[PBEsol+DMFT] ilmenite-type ZnTiO₃ (space group R3̄), +2.4% (0001) biaxial strain: largest long-lived d-shell local moment in the paramagnetic state = 0.018 μ_B, maximum instantaneous local moment of a d shell = 1.165 μ_B
[OFR2] TiNbAu (space group P3̄m1): volume per atom = 16.6 Å^3/atom
[DFT-r2SCAN] beta-TeO₃, uniaxial strain ∥ [0001]: -0.8%: unit-cell parameter a = 4.954 Å, lattice constant c = 12.96 Å, ρ = 6.354 g/cm^3, average distance from each atom to its closest neighbor = 1.912 Å, shortest Te–neighbor distance in the first coordination shell = 1.912 Å, maximum first-shell Te–neighbour separation r_max = 1.912 Å; vs lab value: unstrained TeO3 (R-3c): a = 4.9, c = 13.02 Å (powder X-ray diffraction), density 5.07 g/cm³
[mTASK] YInSb₂S₈ (space group C2/m): m_e* = 0.65 m_e
[r2SCAN+D3(BJ)-ATM] Lu₂VAsO₈ (space group I4̄m2): m_h* (harmonic average over directions) = 5.837 m_e, maximum zone-centre vibrational frequency of the computational cell = 924.2 1/cm
[DFT-PBEsol] BAl₄N₂As₃ (space group I4̄m2): volume per atom = 15.2 Å^3/atom
[DFT-r2SCAN] orthorhombic NiGe, uniaxial [010] strain of +3%, laterally clamped: λ = 0.230, electron mean free path at 300 K = 12.08 nm
[DFT-r2SCAN] MgZrTeO6 (space group P312), +1% biaxial strain in the (11-20) plane: strain energy = 1.362 meV/atom, average in-plane stress (σ_xx + σ_yy)/2 (tensile > 0) = 1.768 GPa
[r2SCAN+SOC] YNbSe₄ (space group C2/c), -2% (010) biaxial strain: calculated energy band gap = 0.00 eV
[DFT-HSE06] Ba₃Ca₃Bi₂SbH₃ (space group R32): minimum optical phonon frequency ω_min at the Γ point (imaginary modes negative) = 37.89 1/cm
[PET-OMat-S (machine-learned potential)] VPtGe (space group P2₁/m), +3% (100) biaxial strain: minimum optical phonon frequency ω_min at the Γ point (imaginary modes negative) = 82.49 1/cm
[r2SCAN+D3(BJ)] GaBr2I (space group C2/m): m_e* = 0.57 m_e